Simulation summary

compound	symmetry	system	functional	remark	result	lab value
AgZnBi	C2/m	-	r²SCAN+SOC	-	atomic volume 23.2 Å3/atom	-
Pb2SSe	P-4m2, tetragonal	-	HSE	-	atomic volume 38.1 Å3/atom	-
CaWF6	P312, trigonal	-	PET-MAD-S 1.6 (machine-learned potential)	-	E_form -3.09 eV per atom	-
Mg2Cu3P	R-3m, rhombohedral	-	r²SCAN	-	calculated density 5.376 g/cc; mean nearest-neighbour (NN) spacing 2.557 Å; a-axis length 4.971 Å; unit-cell edge length c 11.70 Å; mean P-site bond distance (CN = 6) 2.421 Å	-
PtPd2Mg	P4/mmm, tetragonal	-	PET-OMAD-S (machine-learned potential)	without LO-TO splitting	highest phonon wavenumber at q = 0 (without LO–TO splitting) 269 cm^-1	-
GaAsSSe3	P1, triclinic	-	HSE	-	E_form -0.29 eV per atom	-
TiPdGe	F-43m, cubic	-	LDA	-	lowest zone-center optical phonon frequency (negative if imaginary) 212.8 cm^-1	-
ZnNi2V2O8	Cmce, orthorhombic	-	r²SCAN	doubtful	electron band mass 4.86 m₀	-
YCuMnGe2	I-4m2, tetragonal	-1.5% uniaxial strain along [110]	HISS	-	average DOS within approximately ±0.2 eV of the Fermi level 0.302 states/eV per atom; spin polarisation of the electronic states near the Fermi level -49.16 %; max. atomic spin moment ms 4.206 μ_B; elastic strain energy 1.664 meV per atom; tension-positive uniaxial stress -2.085 GPa	-
RuCo2GeSi2	P4mm, tetragonal	-	LDA+SOC	-	magnetization M 0.09 μ_B/atom	-
Hg3ZnS2Se2	Cmm2, orthorhombic	-	LDA	-	E_form -0.37 eV per atom	-
K2Li2ZrTe4	C222, orthorhombic	-	PET-OMat-S+D3(BJ) (machine-learned potential)	without LO-TO splitting	highest phonon wavenumber at q = 0 (without LO–TO splitting) 393 cm^-1	-
Sr3FeNb2O9	P-3m1, trigonal	-	r²SCAN	-	B0 166 GPa	-
Pt3Te5Se	R3, rhombohedral	-	r²SCAN+D3(BJ)	-	atomic volume 24.2 Å3/atom	-
cubic perovskite BaZrO3	-	-	r²SCAN	doubtful: two programs disagree under PBEsol	total (electronic + ionic) dielectric constant 53.9	static permittivity 40 (cubic perovskite, ceramic, 10 K, dielectric spectroscopy)
Rb2YScSe4	P2/m, monoclinic	-	HSE	-	E_form -1.88 eV per atom	-
PbRuTeO6	P312, trigonal	-	GGA-PBEsol	-	magnetization M 0.22 μ_B/atom	-
CaRhAl4Si2	P4/mmm, tetragonal	-	GGA-PBEsol	-	E_form -0.54 eV per atom	-
MgHgS2	Pmn21	on the lattice of MgHgSe2	HSE	-	mean nearest-neighbour (NN) spacing 2.425 Å; d_avg (S site to first-shell neighbours) 2.779 Å	-
Pb2Ge2PAs3	C2, monoclinic	-	HSE	-	atomic volume 25.7 Å3/atom	-
Pb4SSe3	R3m, rhombohedral	-	HSE	-	computed band gap Eg 1.37 eV	-
Sn3NO4F3	R3	-	SevenNet-l3i5 (machine-learned potential)	-	C44 3.94 GPa; Hill-averaged Poisson ratio 0.364; polycrystalline longitudinal sound velocity 1.874 km/s; aggregate shear-wave velocity VS 0.866 km/s; Debye characteristic temperature from elastic data 109.6 K	-
TaW6	R-3m, rhombohedral	-	r²SCAN+D3(BJ)-ATM	-	average DOS within approximately ±0.2 eV of the Fermi level 0.358 states/eV per atom	-
Mo2P3	P-6m2	+1.5% biaxial strain in the (0001) plane	r²SCAN	without LO-TO splitting	highest phonon wavenumber at q = 0 (without LO–TO splitting) 558 cm^-1	-
Sn3C5	P-43m, cubic	-	GGA-PBEsol	without LO-TO splitting	highest phonon wavenumber at q = 0 (without LO–TO splitting) 677 cm^-1	-
CsRb2BiF6	R3, rhombohedral	-	rMS-RPBEl	-	atomic volume 25.8 Å3/atom	-
ZnN6	P21/c, monoclinic	-1.5% uniaxial strain along [010]	r²SCAN+D3(BJ)-ATM	-	elastic strain energy 0.221 meV per atom; tension-positive uniaxial stress -0.363 GPa	-
HfTa2Nb2	P-1	-	HSE	-	atomic volume 18.8 Å3/atom	-
MgPb3Sn2Se6	P3m1, trigonal	-	HSE	-	computed min. direct gap 0.364 eV	-
Si4Ge3Sn	Cm, monoclinic	-3% biaxial strain in the (001) plane	HSE	-	atomic volume 22.5 Å3/atom	-
Cd4ZnSTe4	R3m, rhombohedral	-1.5% biaxial strain in the (11-20) plane, other dimensions held	HSE	-	computed band gap Eg 1.20 eV	-
Ni3Cu2Ge	Cmmm	-	vdW-DF3-opt2	-	atomic volume 11.3 Å3/atom	-